DFT results

GeSi6C7 in I-4m2, no. 119 (-3% (100) biaxial strain, out-of-plane dimension fixed) was studied in MACE-MPA-0+D3(BJ) (machine-learned potential), where its strain-induced change in total energy equals 34.99 meV/atom and its mean biaxial stress (tension positive) equals -18.89 GPa.
AlRu2Ta in P4/mmm, no. 123 (applied [100]–[001] shear of +1.5%) was studied in PBE, where its density of states N(E) averaged over approximately E_F ± 0.2 eV equals 0.235 states/eV per atom and its mean magnitude of the group velocity on the Fermi surface equals 4.596 10⁵ m/s.
Within r2SCAN, Mn3Nb3Li4Te2O16 in Cm, no. 8 (-2.4% strain applied along the [010] axis) (remark: not the ground state) is found to have a unit cell dimension a of 11.04 Å, a cell parameter along the b axis of 5.883 Å, a length of lattice vector c of 10.53 Å, a ρ of 4.772 g/cm^3, an average nearest-neighbor distance of 1.935 Å and a shortest center-to-vertex distance in the Mn coordination polyhedron of 2.056 Å.
ordered VW0.5Mo0.5S4 in Pmm2, no. 25 was studied in LDA (remark: doubtful), where its density of states N(E) averaged over approximately E_F ± 0.4 eV equals 0.461 states/eV per atom.
SnGe2Te3 in P-3m1, no. 164 ((0001)-plane biaxial strain: -1%) was studied in PBE (remark: doubtful: so small a gap may close between the k-points), where its calculated bandgap energy equals 0.04 eV.
Within SevenNet-0 (machine-learned potential), NbTaTiC3 in P-3m1, no. 164 (P-3m1 chemical order, 33% hetero-pairs) is found to have a c44 of 165.2 GPa, a Poisson's ratio (Hill) of 0.296, a v_L (polycrystal) of 7.096 km s⁻¹, a v_t (polycrystal) of 3.817 km s⁻¹ and a Debye temperature (elastic) of 571.0 K.
ordered Sc0.5Al0.5N in R3m, no. 160 was studied in mBJ (remark: doubtful: the k-points may have missed a band edge, or a crossing of bands), where its hole effective mass (harmonic mean over directions) equals 4.687 m_e.
zirconium(III) nitride (ZrN) in P6_3/mmc, no. 194 ((10-10)-plane biaxial strain: +2.25%) was studied in PET-OMat-S (machine-learned potential), where its volume per atom equals 12.5 Å^3/atom. Experimentally, unstrained ZrN (Fm-3m) has a volume of 11.99 Å³/atom (diffraction).
cubic SrHfO3 in Pm-3m (at 12 GPa) was studied in r2SCAN, where its isotropic shear modulus μ (Hill approximation) equals 125.3 GPa, its Hill-averaged Young's modulus equals 318.1 GPa, its c11 equals 480.0 GPa, its c12 equals 105.1 GPa and its c44 equals 95.13 GPa. When SrHfO3 (Pnma) at ambient pressure is measured, the Young's modulus is 219.8 GPa (polycrystal). When SrHfO3 (orthorhombic perovskite, Pnma) at ambient pressure is measured, the shear modulus is 87.9 GPa (ceramic, 298 K, 91% dense, ultrasonic pulse-echo).
Within HSE06, Cd2Ge2N3Br3 in R3, no. 146 is found to have a calculated bandgap energy of 0.64 eV.
Within PBE+D3(BJ), TaPtS4 in P2/m (remark: without LO-TO splitting) is found to have a highest optical phonon frequency at Γ of 346 cm^-1.
Within WC, an ultrathin sheet of cobaltous chloride (CoCl2) (uniaxially strained by +4% along a shortest lattice vector, transverse dimensions unchanged) is found to have a VBM depth below vacuum of 6.31 eV.
Within PBE, Ti5SiN8 in I-4 (+2% uniaxial strain along [100]) (remark: doubtful: the differences between the cells may be largely numerical noise or rounding) is found to have an average nearest-neighbor distance of 1.860 Å.
ordered CdSe0.25S0.75 in Pm-3m, no. 221 was studied in PET-MAD-S 1.6 (machine-learned potential), where its volume per atom equals 20.9 Å^3/atom.
VMoTe4 in P-6m2, no. 187 was studied in r2SCAN (remark: doubtful: it includes the strain energy of another functional's geometry), where its ΔE_f equals -0.34 eV/atom.
Within PBEsol, NaBeSb in P63/mmc (-1.6% biaxial strain in the (0001) plane) is found to have a lowest optical-branch frequency at the BZ center (negative for an imaginary mode) of 49.09 cm^-1.